Compound; Space group; System; Method; Remark; Result; measured
ordered HgTeSe1.5S0.5; Cm; under biaxial strain of -1.5% in the (001) plane; r2SCAN+D3(BJ); -; "strain-induced change in total energy 4.273 meV per atom; mean in-plane normal stress in the tension-positive convention -1.761 GPa"; -
PtNi8La2Si; Immm; -; PBEsol; -; bulk modulus 162 GPa; -
ordered PtSi0.5Ge1.5; P3m1; -; HSE06; -; computed bandgap 0.00 eV; -
NiMo; Pmma; -; PBEsol; without LO-TO splitting; highest-frequency Γ mode without LO–TO splitting 258 cm-1; -
SnInAg; P63mc; -; PBEsol; -; formation enthalpy 0.02 eV/atom; -
Zn2SnMgO4; Pmm2; -; LDA; doubtful: it includes the strain energy of another functional's geometry; formation enthalpy -1.82 eV/atom; -
InB4N5; Imm2; -; PBEsol; -; mean atomic volume 7.3 A^3/atom; -
HfSnSe4; P-1; -; HSE06+D3(BJ); -; mean atomic volume 24.5 A^3/atom; -
ordered Cd0.25Hg0.75Te; Amm2; -; LDA; -; lowest zone-center optical phonon frequency (negative if imaginary) 19.11 cm-1; -
KLiF2; C2/m; -; HSEsol; -; computed bandgap 8.14 eV; -
CuCaF6; R-3; under biaxial strain of +1.6% in the (0001) plane; r2SCAN; doubtful: the average over energy may be far from the value at the Fermi level itself, and can even change the other way; average DOS within approximately ±0.2 eV of the Fermi level 0.659 states/eV per atom; -
yttrium niobate; P2/c; under 7.5 GPa; PBEsol; -; mean atomic volume 11.5 A^3/atom; YNbO4 (C2/c) at ambient pressure: volume = 12.22 Å³/atom (diffraction)
AlCuSi2O6; R32; -; optB86b-vdW; -; electron effective mass m* 0.37 m₀; -
Sn2Ge4Si3C3; P1; -; r2SCAN; -; mean Sn NN distance 2.267 Å; -
SrSb2Sc2O7; R32; -; PBEsol; -; formation enthalpy -2.45 eV/atom; -
ordered K0.5Na0.5NbO3; R3m; -; r2SCAN+D3(BJ)-ATM; -; static dielectric constant 60.6; K0.5Na0.5NbO3 (alloy, Amm2): static permittivity = 250 (90% dense, 295 K, impedance analyser at 100 kHz)
Sc3PdN; I4/mcm; on the lattice of Sc3PdO; r2SCAN; -; average DOS within approximately ±0.2 eV of the Fermi level 0.965 states/eV per atom; -
ordered Mg0.5Zn0.5Se; R3m; under biaxial strain of -2.4% in the (0001) plane; r2SCAN; -; lattice strain Δd/d_0 of the (0001) planes 1.723 %; -
ordered Ba0.5Ca0.5AuAg; P-3m1; under 2 GPa; PBEsol; -; mean atomic volume 23.9 A^3/atom; -
CdI2-type tin diselenide; -; uniaxially strained by +1.5% along [1-100]; QSGW; -; computed minimum vertical band gap 1.972 eV; unstrained SnSe2 (CdI2 type, P-3m1): smallest direct gap = 1.62 eV (single crystal, 300 K, forbidden direct transitions, optical absorption edge)
SnNiNb; P63/mmc; -; PET-OMat-S (machine-learned potential); -; "elastic constant C44 70.88 GPa; ν_VRH 0.326; polycrystalline longitudinal sound velocity 5.051 km/s; aggregate shear-wave velocity V_S 2.565 km/s; Debye temperature from elastic constants 335.7 K"; -
ordered Si0.5Sn0.5; R-3m; -; WC; -; "average DOS within approximately ±0.2 eV of the Fermi level 0.230 states/eV per atom; mean carrier speed at the Fermi energy 4.441 10⁵ m/s"; -
NiVTi; I4mm; -; r2SCAN; -; formation enthalpy -0.14 eV/atom; -
hexagonal iron germanide; P6/mmm; -; r2SCAN; -; mean atomic volume 14.8 A^3/atom; FeGe (P213): volume = 12.89 Å³/atom (diffraction)
RbMgP3O6; R3; -; r2SCAN+D3(BJ)-ATM; -; directional harmonic mean hole mass ⟨1/m_h*⟩⁻¹ 1.765 m₀; -
Ti2Ge5C7; R3m; under biaxial strain of +1.2% in the (0001) plane; r2SCAN; -; lattice strain Δd/d_0 of the (0001) planes -0.516 %; -
Ta2RuAl3; R-3m; -; PBEsol; -; "lowest zone-center optical phonon frequency (negative if imaginary) 85.37 cm-1; phonon-induced electrical resistivity parallel to the basal plane at 300 K 45.88 μΩ cm; phonon-limited resistivity along the c axis at 300 K 61.08 μΩ cm; electron-phonon coupling parameter 0.707; electron mean free path at 300 K 2.837 nm"; -
InPd3; Pm-3m; -; vdW-DF2; without LO-TO splitting; highest-frequency Γ mode without LO–TO splitting 159 cm-1; -
barium metatantalate; P-31m; -; r2SCAN; -; formation enthalpy -3.27 eV/atom; -
NiPd4; I4/mmm; -; PBEsol; -; "aggregate shear-wave velocity V_S 2.467 km/s; Debye temperature from elastic constants 344.0 K"; -
InAlMo2O8; P-3m1; -0.5% biaxial strain in the (0001) plane; TPSS; -; "strain-induced change in total energy 0.503 meV per atom; mean in-plane normal stress in the tension-positive convention -0.800 GPa"; -
ordered In0.2Ga0.2Al0.6As; Imm2; -; HSE06; -; computed bandgap 1.86 eV; -